Within DFT (LDA), TiRu2Ge (Fm-3m, #225) is found to have a min. optical phonon freq. at Γ (imag. as negative) of 212.8 cm^-1.

Within DFT-PBEsol, LuCoPO (P4/nmm, #129) (+1.5% biaxial strain parallel to (001)) is found to have a min. optical phonon freq. at Γ (imag. as negative) of 67.10 cm^-1.

Within DFT-r2SCAN, AgCuHgGeS4 (I-4, #82) is found to have a min. optical phonon freq. at Γ (imag. as negative) of 31.44 cm^-1 and a κ_L (⊥ c, 300 K) of 1.117 W m-1 K-1.

Within DFT-PBEsol, LuHgOS (Cmme, #67) is found to have a min. optical phonon freq. at Γ (imag. as negative) of -153.8 cm^-1.

Within HSE12s, ZrPdSn (F-43m) is found to have a min. optical phonon freq. at Γ (imag. as negative) of 178.3 cm^-1.

InAl2SbAs2 (Immm) was studied in PET-OMAD-S (machine-learned potential), where its min. optical phonon freq. at Γ (imag. as negative) equals -83.02 cm^-1.

Within rVV10, VTaCSe2 (P3m1, #156) (+0.75% biaxial strain parallel to (11-20)) is found to have a min. optical phonon freq. at Γ (imag. as negative) of 98.33 cm^-1.

Within PET-OMat-S (machine-learned potential), Ta2MoN3 (P-62c, #190) is found to have a min. optical phonon freq. at Γ (imag. as negative) of 146.3 cm^-1.

GeSbF5 (C2/c, #15) was studied in DFT-PBEsol, where its min. optical phonon freq. at Γ (imag. as negative) equals -237.8 cm^-1, its mean clamped-ion dielectric constant equals 3.364 and its orientationally averaged refractive index in the long-wavelength limit equals 1.834.

Within DFT-PBEsol, AgNiTe2 (R-3m, #166) is found to have a min. optical phonon freq. at Γ (imag. as negative) of 73.15 cm^-1, a phonon contribution to the basal-plane electrical resistivity at 300 K of 17.89 μΩ cm, a phonon resistivity ρ_ph parallel to c at T = 300 K of 24.50 μΩ cm, an electron-phonon coupling parameter of 0.570 and a 300 K electron mean free path of 5.577 nm.

Within DFT-PBEsol, marcasite-type ruthenium diarsenide (+3% [001] uniaxial strain) is found to have a min. optical phonon freq. at Γ (imag. as negative) of 128.0 cm^-1, an average κ_L at 300 K of 33.87 W m-1 K-1 and an average lattice thermal conductivity of the isotopically pure crystal at 300 K of 36.25 W m-1 K-1. Measurements on unstrained RuAs2 (Pnnm) find a thermal conductivity of 16 W/(m K) (polycrystal, 295 K, laser flash).

CsNaMg2Sb2 (P-3m1, #164) was studied in SevenNet-l3i5 (machine-learned potential), where its min. optical phonon freq. at Γ (imag. as negative) equals 41.59 cm^-1.

PdTeO3 (P21/m, #11) (-0.5% biaxial strain parallel to (001)) was studied in rVV10, where its min. optical phonon freq. at Γ (imag. as negative) equals 84.96 cm^-1.

Within DFT-PBEsol, K2PbSe2O8 (R-3m) (-0.8% biaxial strain in the (11-20) plane) is found to have a min. optical phonon freq. at Γ (imag. as negative) of -30.88 cm^-1, a mean clamped-ion dielectric constant of 3.334 and an orientationally averaged refractive index in the long-wavelength limit of 1.826.

Ce3YO (Pm-3m) (at 0.5 GPa) was studied in DFT-HSE06, where its min. optical phonon freq. at Γ (imag. as negative) equals 114.8 cm^-1.

Within DFT-PBEsol, AgInI4 (I-4, #82) is found to have a min. optical phonon freq. at Γ (imag. as negative) of 25.98 cm^-1, a mean clamped-ion dielectric constant of 4.804 and an orientationally averaged refractive index in the long-wavelength limit of 2.192.